Within r²SCAN, Sr on the Cs site (Sr_Cs) in CsKPdH4 [I-4m2] (substituted fraction x = 1/4) is found to have a cell length a of 5.964 Å, a c-axis lattice parameter of 8.103 Å, an average nearest-neighbor distance at the 8-coordinate dopant site of 2.633 Å and a per-atom volume change ΔV/V0 of -7.067 %.
Within PBEsol, Cd on the Sn site (Cd_Sn) (8-fold site) in YMn6Ga2Sn4 [P6/mmm] (substituted fraction x = 1/12) is found to have a cell length a of 5.279 Å, a c-axis lattice parameter of 8.663 Å, an average nearest-neighbor distance at the 8-coordinate dopant site of 2.850 Å and a per-atom volume change ΔV/V0 of 0.307 %.
Within r²SCAN, Cd on the In site (Cd_In) in ordered In0.25Ga0.25Al0.5Sb [I-4] (substituted fraction x = 1/5) is found to have a cell length a of 6.252 Å, a c-axis lattice parameter of 12.50 Å, an average nearest-neighbor distance at the 4-coordinate dopant site of 2.787 Å and a per-atom volume change ΔV/V0 of -0.223 %.
Within r²SCAN, BaRuIrGe2 [I-4m2] is found to have a cell length a of 4.295 Å and a c-axis lattice parameter of 11.41 Å.
K3Cu2F7 [I4/mmm] was studied in r²SCAN, where its cell length a equals 4.031 Å and its c-axis lattice parameter equals 20.84 Å. As measured, K3Cu2F7 (I4/mmm) has a = 4.156, c = 20.52 Å (Sr3Ti2O7 type, single crystal, X-ray diffraction).
SrSnO3 [Imma] was studied in r²SCAN, where its cell length a equals 5.727 Å, its lattice parameter b equals 8.064 Å and its c-axis lattice parameter equals 5.774 Å.
Pt on the Pd site (Pt_Pd) in PdGeS3 [C2/m] (with 16.7% platinum) was studied in r2SCAN+rVV10, where its cell length a equals 14.21 Å, its lattice parameter b equals 3.465 Å, its c-axis lattice parameter equals 9.122 Å, its average nearest-neighbor distance at the 4-coordinate dopant site equals 2.327 Å and its per-atom volume change ΔV/V0 equals 0.205 %.
Within PBEsol, P on the Te site (P_Te) (next to 3 Ge and 3 Te) in GeSb2Te4 [R-3m] (substituted fraction x = 1/16) is found to have a cell length a of 4.202 Å, a c-axis lattice parameter of 38.82 Å, an average nearest-neighbor distance at the 6-coordinate dopant site of 2.853 Å and a per-atom volume change ΔV/V0 of -2.111 %.
Pb on the Zr site (Pb_Zr) in Zr2GaN [P63/mmc] (substituted fraction x = 1/16) was studied in r²SCAN, where its cell length a equals 3.271 Å, its c-axis lattice parameter equals 14.20 Å, its average nearest-neighbor distance at the 3-coordinate dopant site equals 2.746 Å and its per-atom volume change ΔV/V0 equals 2.064 %.
Within PBEsol, Heusler GdPd2In is found to have a cell length a of 6.730 Å, a density of 10.57 g/cc, an average nearest-neighbor distance of 2.914 Å and a shortest nearest-neighbor distance of 2.914 Å. As measured, GdPd2In (Fm-3m) has a = 6.756 Å (diffraction).
Na6Ca3Ge3Se2Br16 [P1] (middle dopant–dopant configuration) was studied in HSE06, where its cell length a equals 7.425 Å, its lattice parameter b equals 7.394 Å, its c-axis lattice parameter equals 19.42 Å and its d_min(Se–Se) equals 2.385 Å.
N on the C site (N_C) (site 2 of 2) in HfNb4C3 [P63/mmc] (with 16.7% nitrogen) was studied in r²SCAN, where its cell length a equals 3.151 Å, its c-axis lattice parameter equals 25.54 Å, its average nearest-neighbor distance at the 6-coordinate dopant site equals 2.268 Å and its per-atom volume change ΔV/V0 equals -0.109 %.
Within r²SCAN, CaLaCuGa [F-43m] is found to have a cell length a of 7.323 Å, a density of 5.282 g/cc, an average nearest-neighbor distance of 3.171 Å and a shortest nearest-neighbor distance of 3.171 Å.
Pt on the Ni site (Pt_Ni) in Sc4Ni2ZnGa [R-3m] (substituted fraction x = 1/8) was studied in r²SCAN, where its cell length a equals 4.587 Å, its c-axis lattice parameter equals 22.69 Å, its average nearest-neighbor distance at the 8-coordinate dopant site equals 2.851 Å and its per-atom volume change ΔV/V0 equals 0.841 %.
Within r²SCAN, IrCuO4 [I41md] is found to have a cell length a of 6.241 Å and a c-axis lattice parameter of 6.244 Å.
Li2GeZrSe4 [P2/m] was studied in r²SCAN, where its cell length a equals 6.703 Å, its lattice parameter b equals 3.897 Å, its c-axis lattice parameter equals 6.857 Å and its lattice parameter β (conventional cell) equals 109.0 °.
Within rVV10, Ag2CuSn2 [Fmmm] is found to have a cell length a of 4.531 Å, a lattice parameter b of 4.558 Å, a c-axis lattice parameter of 20.40 Å, a density of 8.145 g/cc, an average nearest-neighbor distance of 2.866 Å and a mean nearest-neighbour (NN) distance of tin for a coordination number of 8 of 3.153 Å.
Within r²SCAN, Nb on the vanadium site (Nb_V) in Ta5VSn2 [P-4m2] (substituted fraction x = 1/4) is found to have a cell length a of 5.278 Å, a c-axis lattice parameter of 5.214 Å, an average nearest-neighbor distance at the 14-coordinate dopant site of 3.079 Å and a per-atom volume change ΔV/V0 of 0.716 %.
Within r²SCAN, Mg5La6Ag [Cmmm] is found to have a cell length a of 5.589 Å, a lattice parameter b of 16.78 Å, a c-axis lattice parameter of 7.887 Å, a density of 4.771 g/cc, an average nearest-neighbor distance of 3.379 Å and a shortest nearest-neighbor distance of 3.361 Å.
Within r²SCAN, ScAg3Zn2 [P63/mmc] is found to have a cell length a of 4.494 Å, a c-axis lattice parameter of 11.81 Å, a density of 8.028 g/cc, an average nearest-neighbor distance of 2.712 Å and a shortest nearest-neighbor distance of 2.595 Å.
Re substituting for Ge in thortveitite-type Sc2Ge2O7 [C2/m] (1 in 6) was studied in HSE06, where its cell length a equals 6.501 Å, its lattice parameter b equals 8.793 Å, its c-axis lattice parameter equals 4.954 Å, its average nearest-neighbor distance at the 4-coordinate dopant site equals 1.893 Å and its per-atom volume change ΔV/V0 equals 1.187 %.
Within r²SCAN, Pb substituting for Al (next to 6 Al, 3 Hf and 3 Nb) in Hf3NbAl2C2 [P3m1] (1 in 8) is found to have a cell length a of 3.224 Å, a c-axis lattice parameter of 14.35 Å, an average nearest-neighbor distance at the 12-coordinate dopant site of 3.113 Å and a per-atom volume change ΔV/V0 of 1.100 %.
LaCN2F [P21/m] was studied in HSE06, where its cell length a equals 5.414 Å, its lattice parameter b equals 3.968 Å, its c-axis lattice parameter equals 6.474 Å, its density equals 4.867 g/cc, its average nearest-neighbor distance equals 1.697 Å and its lattice parameter β (conventional cell) equals 103.8 °.
Sr2N2I [C2/c] was studied in r²SCAN, where its cell length a equals 15.82 Å, its lattice parameter b equals 4.270 Å and its c-axis lattice parameter equals 7.005 Å.
Ru on the Cu site (Ru_Cu) in stannite-type Cu2ZnSnS4 (substituted fraction x = 1/8) was studied in r²SCAN, where its cell length a equals 5.418 Å, its c-axis lattice parameter equals 10.91 Å, its average nearest-neighbor distance at the 4-coordinate dopant site equals 2.364 Å and its per-atom volume change ΔV/V0 equals 1.052 %.
Within r²SCAN, Hf on the Mg site (Hf_Mg) in post-perovskite MgGeO3 [Cmcm] (substituted fraction x = 1/6) is found to have a cell length a of 3.108 Å, a lattice parameter b of 9.824 Å, a c-axis lattice parameter of 7.034 Å, an average nearest-neighbor distance at the 8-coordinate dopant site of 2.202 Å and a per-atom volume change ΔV/V0 of 15.12 %.
RbHg2InTe4 [I222] was studied in PBEsol, where its cell length a equals 7.321 Å, its lattice parameter b equals 8.783 Å and its c-axis lattice parameter equals 9.237 Å.
Within r²SCAN, MgIrZn2 [Fmmm] is found to have a cell length a of 5.371 Å, a lattice parameter b of 5.374 Å, a c-axis lattice parameter of 7.936 Å, a density of 10.07 g/cc, an average nearest-neighbor distance of 2.686 Å and a mean nearest-neighbour (NN) distance of zinc for a coordination number of 12 of 2.727 Å.
Cr2Se2ClI [Pmm2] was studied in r2SCAN+rVV10, where its cell length a equals 3.648 Å, its lattice parameter b equals 5.019 Å and its c-axis lattice parameter equals 7.974 Å.
Within r²SCAN, Pb4SnSeTe4 [R-3m] is found to have a cell length a of 4.547 Å, a c-axis lattice parameter of 55.68 Å, a density of 7.681 g/cc, an average nearest-neighbor distance of 3.193 Å and a shortest nearest-neighbor distance of 3.120 Å.
Cd5ZnSe6 [P3m1] was studied in r²SCAN, where its cell length a equals 4.278 Å and its c-axis lattice parameter equals 21.11 Å.
Cs on the K site (Cs_K) in KH4F5 [I41/a] (substituted fraction x = 1/4) was studied in HSE06, where its cell length a equals 6.468 Å, its average nearest-neighbor distance at the 8-coordinate dopant site equals 3.060 Å and its per-atom volume change ΔV/V0 equals 6.240 %.